Calculated properties

Ga4Al2PSb5 (P3m1, No. 156) was studied in DFT-HSE06, where its calculated maximum gap around the Fermi energy equals 0.439 eV and its calculated electronic gap between occupied and empty levels equals 0.439 eV.
BeTe (F-43m, No. 216) was studied in r2SCAN50, where its calculated maximum gap around the Fermi energy equals 4.975 eV and its calculated electronic gap between occupied and empty levels equals 4.975 eV. As measured, BeTe (F-43m) has a band gap of 2.7 eV (zincblende).
Within r2SCAN50, Ga3Al3AsSb5 (P3m1, No. 156) is found to have a calculated maximum gap around the Fermi energy of 2.961 eV and a calculated electronic gap between occupied and empty levels of 2.961 eV.
Within DFT-HSE06, neutral interstitial O in Ca2BiTaO6 (R-3, No. 148) (cell size N_atoms = 30) (remark: doubtful: the cells may differ in a second way, such as a distortion that only some of them made, so their differences needn't come from the stated change) is found to have a calculated maximum gap around the Fermi energy of 3.913 eV and a calculated electronic gap between occupied and empty levels of 3.913 eV.
Within r2SCAN+D3(BJ), an Al-for-Zn substitution (site 3 of 8) in ordered ZnS0.5Se0.5 (P1, No. 1) (1/16 substitution) is found to have a calculated maximum gap around the Fermi energy of 2.238 eV and a calculated electronic gap between occupied and empty levels of 0.000 eV.
Within r2SCAN+SOC, Zn substituting for Sb in La2CuSbS5 (Ima2) (1 in 4) is found to have a calculated maximum gap around the Fermi energy of 1.770 eV and a calculated electronic gap between occupied and empty levels of 0.000 eV. Experimentally, undoped La2CuSbS5 (Ima2) has a band gap of 2.06 eV.
Within DFT-HSE06, a Si-for-Ga substitution in ordered Sc0.5Ga0.5N (P3m1, No. 156) (1/9 substitution) (remark: doubtful: the moment doesn't fit the electron count, so bands are partly filled on this k-mesh) is found to have a calculated maximum gap around the Fermi energy of 2.946 eV, a calculated electronic gap between occupied and empty levels of 0.000 eV, a total spin moment per cell of 0.734 Bohr magnetons and a largest atomic spin magnetic moment of 0.049 Bohr magnetons.
Within DFT-HSE06, CaV2O5 (P21/m) (remark: doubtful) is found to have a calculated maximum gap around the Fermi energy of 3.378 eV.
Within DFT-HSE06, a Hg-for-Ga substitution (site 6 of 6) in In2Ga6P7As (R3m, No. 160) (1/18 substitution) is found to have a calculated maximum gap around the Fermi energy of 1.569 eV and a calculated electronic gap between occupied and empty levels of 0.000 eV.
Within DFT-HSE06, Sn substituting for Nb in NbAsO5 (P4/n) (1 in 4) is found to have a calculated maximum gap around the Fermi energy of 2.580 eV, a calculated electronic gap between occupied and empty levels of 2.320 eV, a total spin moment per cell of 1 Bohr magnetons and a largest atomic spin magnetic moment of 0.745 Bohr magnetons.
Within WC, a S-for-O substitution (site 4 of 6) in TaNbO5 (P2/m, No. 10) (1/20 substitution) is found to have a calculated maximum gap around the Fermi energy of 1.310 eV and a calculated electronic gap between occupied and empty levels of 1.310 eV.
In substituting for Si in BaSr2MgSi2O8 (P-3m1) (1 in 6) was studied in DFT-HSE06, where its calculated maximum gap around the Fermi energy equals 2.934 eV, its calculated electronic gap between occupied and empty levels equals 2.438 eV, its total spin moment per cell equals 1 Bohr magnetons and its largest atomic spin magnetic moment equals 0.557 Bohr magnetons.